Simulation summary

1. In3Al3PAs5 in Cm: PET-MAD-S 1.6 (machine-learned potential) heat of formation -0.5 eV/atom
2. ordered Ga0.5Al0.5N in No. 160: PBE0@PBE calculated electronic band gap 4.7 eV
3. ordered W0.75Mo0.25Se2 in No. 44, -3% (010) biaxial strain: GFN1-xTB (tight binding) orientationally averaged effective hole mass (harmonic average) 1.193 m_0
4. wurtzite GaN in P63mc, +2% uniaxial strain along [1-100]: PBE0@PBE calculated direct gap E_g,dir 3.730 eV [experiment: unstrained GaN (2H, P63mc): band gap 3.39 eV (300 K)]
5. GaAl3N4 in P-43m: HSE06@PBE calculated direct gap E_g,dir 4.638 eV [experiment: Al0.75Ga0.25N (alloy, wurtzite, P63mc): band gap 5.25 eV (film, 300 K, deep-UV photoluminescence)]
6. CrBr2 in P42/mnm: PBE+D3(BJ) volume per atom 25 A^3/atom
7. tetragonal PbTiO3 in P4mm, -1% biaxial strain in the (110) plane: DFT (PBE) lattice constant a 3.826 Å, cell length c 4.706 Å, calculated density 7.304 g/cm^3, average nearest-neighbor distance 1.989 Å, shortest center-to-vertex distance in the O coordination polyhedron 1.746 Å, longest O–neighbour distance in the first coordination sphere 1.980 Å [experiment: unstrained PbTiO3 (tetragonal perovskite, P4mm): a = 3.904, c = 4.152 Å (300 K); unstrained PbTiO3 (tetragonal, P4mm): density 7.999 g/cm³ (single crystal)]
8. fcc CrH2: DFT (PBE) (remark: not the ground state) heat of formation 0.1 eV/atom
9. Cu2Na in No. 227: AM05 compression modulus 67 GPa
10. AlSr3As3 in No. 64, ε_[100] = -4.5%, uniaxial: DFT (PBE) volume per atom 29 A^3/atom [experiment: unstrained AlSr3As3 (Cmce): volume 28.48 Å³/atom (200 K, diffraction)]
11. CoCuAl in P3m1: DFT (PBE) DOS within ~0.2 eV of E_F 0.812 states/eV per atom, mean Fermi velocity ⟨v_F⟩ 2.622 10⁵ m/s, spin polarisation near the Fermi level -49.01 %, maximum local spin moment 1.189 μB, Drude ħω_p (rms average over x, y and z) 4.971 eV, intraband plasma frequency ω_p (E ∥ ab) 4.643 eV
12. MnZnS2 in Cm, -0.75% biaxial strain in the (010) plane: DFT (PBEsol) maximum local spin moment 3.972 μB, strain-induced change in total energy 0.826 meV per atom, average in-plane stress (tensile positive) -0.833 GPa
13. In2ZnS4 in No. 82: PBE+D3 Debye temperature (elastic) 258.4 K
14. ordered TiS1.75Te0.25 in No. 6: DFT (r2SCAN) DOS within ~0.4 eV of E_F 0.337 states/eV per atom
15. MnP-type PdGe in No. 62, +1% strain along [100], no Poisson relaxation: DFT (PBE) DOS within ~0.2 eV of E_F 0.278 states/eV per atom, strain-induced change in total energy 0.597 meV per atom, σ_uniaxial (tensile > 0) 1.564 GPa
16. ZnPbTe2 in No. 166: DFT (PBEsol) compression modulus 53 GPa